DFT results

Crystal & Symmetry & System & Method & Remark & Refractive index & Birefringence & experimental value \\
\hline
α-dibismuth trimolybdenum dodecaoxide & - & - & GGA-PBEsol & of the electrons alone, at long wavelengths & 2.39 & 0.159 & - \\
TbMnO3 & Pnma & - & HSE06+D3 & of the electrons alone, at long wavelengths & 2.20 & 0.0788 & - \\
calciotantite (CaTa₄O₁₁) & - & - & B3LYP & of the electrons alone, at long wavelengths & 2.11 & 0.0489 & - \\
paraelectric antimony sulfoiodide & #62 & using the r2SCAN-rVV10 relaxed structure & r2SCAN+rVV10 with independent particles and r2SCAN+rVV10's gap & at long wavelengths & 3.23 & 0.697 & SbSI (phase not stated): refractive index 3.2 (single crystal, middle principal value, typical value) \\
BaTi4O9 & Pmmn & - & revPBE+D3 & of the electrons alone, at long wavelengths & 2.38 & 0.0768 & refractive index 2.44 (orthorhombic, at 589 nm, greatest principal value) \\
AgI (silver iodide) & #216 & using the r2SCAN-rVV10 relaxed structure & r²SCAN & of the electrons alone, at long wavelengths & 2.17 & 0.000 & refractive index 2.22 (sphalerite, at 589 nm); AgI (iodyrite, P63mc): size of the birefringence 0.01 (single crystal, at 589 nm) \\
alpha-Al2O3 & R-3c & - & PBE0 & of the electrons alone, at long wavelengths & 1.74 & 0.00558 & refractive index 1.755 (sapphire, single crystal, at 1010 nm, slightly birefringent), size of the birefringence 0.0081 (sapphire, single crystal, at 600 nm) \\
beryllonite (NaBePO4) & P21/c & - & r2SCAN0 & of the electrons alone, at long wavelengths & 1.53 & 0.00930 & refractive index 1.558 (beryllonite, at 589 nm, monoclinic mineral), size of the birefringence 0.009 (beryllonite, single crystal, at 589 nm) \\
Sr2CuO2Cl2 & I4/mmm & on the r2SCAN structure & r2SCAN with independent particles and HSE06's gap, at 589 nm & - & 2.06 & 0.356 & - \\
rock-salt sodium fluoride & #225 & - & revPBE+D3 & of the electrons alone, at long wavelengths & 1.36 & 0.000 & refractive index 1.327 (298 K) \\
zinc-blende ZnSe & - & r2SCAN-optimized structure & r2SCAN with independent particles and r2SCAN's gap & at long wavelengths & 2.56 & 0.000 & refractive index 2.4 (mean value) \\
chalcopyrite zinc silicon phosphide & - & - & r²SCAN & of the electrons alone, at long wavelengths & 3.08 & 0.0148 & refractive index 3.31 (at 600 nm, in the basal plane, 300 K), size of the birefringence 0.0065 (at 2066 nm, 77 K) \\
α-BiB3O6 & C2 & on the r2SCAN structure & r2SCAN with independent particles and HSE06's gap, at 589 nm & - & 1.83 & 0.123 & refractive index 1.8111 (at 589 nm, middle principal value) \\
rynersonite (calcium metatantalate) & - & - & RPBE & of the electrons alone, at long wavelengths & 2.20 & 0.216 & - \\
rock-salt lithium bromide & - & - & BLYP & of the electrons alone, at long wavelengths & 1.80 & 0.000 & refractive index 1.784 (at 589 nm, 298 K) \\
Li₂B₄O₇ (LTB) & #110 & - & r2SCAN+D3 & of the electrons alone, at long wavelengths & 1.60 & 0.0541 & refractive index 1.5968 (at 1100 nm, in the basal plane, 293 K), size of the birefringence 0.055 (at 1014 nm) \\
chalcopyrite ZnGeP2 & I-42d & - & HSEsol & of the electrons alone, at long wavelengths & 3.12 & 0.0310 & refractive index 3.09 (chalcopyrite), size of the birefringence 0.039 (single crystal, positive uniaxial) \\
perovskite barium zirconium sulfide & - & - & DFT-LDA & of the electrons alone, at long wavelengths & 3.25 & 0.0509 & - \\
chalcopyrite CdGeP2 & I-42d & on the r2SCAN structure & r2SCAN with independent particles and G0W0's gap & at long wavelengths & 3.18 & 0.00811 & refractive index 3.15 (chalcopyrite, at 10600 nm), size of the birefringence 0.0551 (at 850 nm, optically positive, prism) \\
K₂CrO₄ (potassium chromate) & #62 & - & GGA-PBEsol & of the electrons alone, at long wavelengths & 1.68 & 0.0198 & refractive index 1.722 (tarapacaite, α, orthorhombic, single crystal, at 589 nm) \\
Zn₂Te₃O₈ & #15 & - & r²SCAN & of the electrons alone, at long wavelengths & 2.01 & 0.252 & - \\
spinel ZnGa2O4 & Fd-3m & - & GGA-PBE & of the electrons alone, at long wavelengths & 2.07 & 0.000 & refractive index 1.936 (spinel, single crystal, at 800 nm, ellipsometry) \\
wurtzite gallium nitride & #186 & r2SCAN-optimized structure & r2SCAN with independent particles and HSE06's gap, at long wavelengths & - & 2.22 & 0.0259 & refractive index 2.33 (wurtzite, visible range) \\
santarosaite (copper metaborate) & - & - & GGA-PBE & of the electrons alone, at long wavelengths & 2.24 & 0.186 & refractive index 1.75 (at 589 nm), size of the birefringence 0.0031 (at 800 nm, 293 K, static birefringence at the 1.55 eV probe energy) \\
chalcopyrite cadmium silicon arsenide & - & r2SCAN-optimized structure & r2SCAN with independent particles and HSE06's gap & at long wavelengths & 3.27 & 0.0207 & - \\
grossular (Ca₃Al₂Si₃O₁₂) & - & - & GGA-PBE & of the electrons alone, at long wavelengths & 1.80 & 0.000 & refractive index 1.74 (grossular garnet, at 589 nm, natural mineral) \\
HgSb₄S₈ & #15 & - & GGA-PBE & of the electrons alone, at long wavelengths & 3.22 & 0.785 & - \\
fergusonite samarium niobate & - & - & r2SCAN0 & of the electrons alone, at long wavelengths & 2.01 & 0.0957 & - \\
KVO3 & Pbcm & - & r2SCAN0 & of the electrons alone, at long wavelengths & 1.70 & 0.0674 & refractive index 1.842 (at 589 nm, middle principal value), size of the birefringence 0.142 \\
α-Bi₂O₂(SeO₃) & - & - & DFT-LDA & of the electrons alone, at long wavelengths & 2.32 & 0.112 & - \\
rock-salt RbCl & Fm-3m & on the r2SCAN+rVV10 structure & r2SCAN+rVV10 with independent particles and r2SCAN+rVV10's gap, at 589 nm & - & 1.60 & 0.000 & refractive index 1.46 (at 10600 nm) \\
perovskite rubidium cobalt fluoride & - & structure from r2SCAN with a Hubbard U correction & r2SCAN+U with independent particles and HSE06's gap, at 589 nm & - & 1.55 & 0.00108 & refractive index 1.511 (at 589 nm) \\